DFT results

| compound | space group | system | expt. | method | remark | result |
|---|---|---|---|---|---|---|
| HfSnO<sub>3</sub> | P2<sub>1</sub>/m | - | - | PET-OMat-S (machine-learned potential) | - | min. optical phonon freq. at Γ (imag. as negative) 70.33 1/cm; mean κ<sub>lat</sub> (T = 300 K) 4.841 W/m-K; mean κ<sub>lat</sub> of the monoisotopic crystal at T = 300 K 4.876 W/m-K |
| AuKRbSb | P2<sub>1</sub>/m | - | - | BEEF-vdW | - | electron effective mass m* 0.44 m₀ |
| AuRb<sub>4</sub>Br<sub>3</sub> | Cmmm | - | - | WC | doubtful | hole effective mass (harmonic mean over directions) 3.819 m₀ |
| MoW<sub>2</sub>S<sub>6</sub> | Cm | - | - | GFN1-xTB (tight binding) | doubtful: it relaxed to a cell whose proportions differ from the given one's by over 8% | min. optical phonon freq. at Γ (imag. as negative) 94.37 1/cm |
| NbVRh2Pt2Zn2 | C222 | - | - | HSE06 | - | atomic volume 14 Å^3/atom |
| CuNb<sub>2</sub>Ge | P4/mmm | - | - | HSE06 | - | calculated bandgap energy 0.0 eV |
| AlZn<sub>2</sub>Ba | R-3m | - | - | PBEsol | - | elastic-constant Debye temperature T<sub>D</sub> 238.7 K |
| Cu<sub>4</sub>Si | I4/m | +2.25% [001] uniaxial strain, lateral dimensions fixed | - | PET-MAD-S 1.6 (machine-learned potential) | - | E<sub>strained</sub> − E<sub>unstrained</sub> 3.043 meV/atom; σ<sub>uniaxial</sub> (tensile > 0) 3.528 GPa |
| Ga4NP2Bi | Pmm2 | - | - | HSE06 | without LO-TO splitting | highest optical phonon frequency at Γ 444 1/cm |
| AlAgZn | P-6m2 | on the lattice of MgAgZn | - | HSE06 | - | DOS near E<sub>F</sub> (about ±0.2 eV) 0.289 states/eV per atom; mean magnitude of the group velocity on the Fermi surface 10.39 10⁵ m/s |
| InAg<sub>2</sub>Ce Heusler compound | - | - | volume 22.45 Å³/atom (diffraction) | r2SCAN | - | atomic volume 23 Å^3/atom |
| beta-AlLi | Fd-3m | +2.25% (110) biaxial strain, out-of-plane dimension fixed | - | PBEsol | - | electron-phonon interaction constant lambda 0.304; electron mean free path λ (300 K) 11.23 nm |
| GaCuMg<sub>2</sub>Sr | I4mm | - | - | PBEsol | - | min. optical phonon freq. at Γ (imag. as negative) 99.42 1/cm |
| AgBa<sub>2</sub>LiP<sub>2</sub> | P-6m2 | - | - | PBEsol | doubtful | mean high-frequency relative permittivity 11.27; mean long-wavelength refractive index 3.357 |
| Ru<sub>4</sub>Sr<sub>2</sub>Si<sub>2</sub>AsP | Amm2 | - | - | HSE06 | - | DOS near E<sub>F</sub> (about ±0.4 eV) 0.338 states/eV per atom; modulus of rigidity (Hill average) 74.43 GPa; Young's modulus (Voigt–Reuss–Hill average) 173.2 GPa; highest Γ-point phonon frequency of the simulation cell 416.9 1/cm; mixing energy relative to SrRu<sub>2</sub>SiP and SrRu<sub>2</sub>SiAs in the I4mm structure -1.431 meV/atom; Poisson's ratio (Voigt–Reuss–Hill average) 0.163 |
| Zr<sub>2</sub>YN<sub>3</sub> | I4/mmm | +1% biaxial strain parallel to (001) | - | HSE06 | - | calculated bandgap energy 0.0 eV |
| GaAl7N8 | Cmmm | -2% biaxial strain in the (001) plane | - | r2SCAN | - | atomic volume 8 Å^3/atom |
| Cu<sub>3</sub>LaSi | P4mm | - | - | vdW-DF3-opt1 | - | atomic volume 17 Å^3/atom |
| Al<sub>2</sub>InP<sub>3</sub> | I-4m2 | pressure: 2 GPa | - | DD-RSH-CAM | - | calculated smallest valence-to-conduction band gap at the same k-point 2.574 eV |
| InCoIrLu | F-43m | - | - | optB86b-vdW | without LO-TO splitting | highest optical phonon frequency at Γ 175 1/cm |
| SnAgMg<sub>6</sub> | P4/mmm | - | - | TPSS | doubtful | DOS near E<sub>F</sub> (about ±0.2 eV) 0.353 states/eV per atom |
| ThK<sub>2</sub>I<sub>6</sub> | P-31m | - | - | rev-vdW-DF2 | - | hole effective mass (harmonic mean over directions) 1.000 m₀ |
| ScPt2Ni | P4/mmm | - | - | LDA | without LO-TO splitting | highest optical phonon frequency at Γ 275 1/cm |
| Cu<sub>2</sub>GeSSe<sub>2</sub> | Cmc2<sub>1</sub> | -1.2% biaxial strain parallel to (010) | - | r2SCAN | without LO-TO splitting | highest optical phonon frequency at Γ 322 1/cm |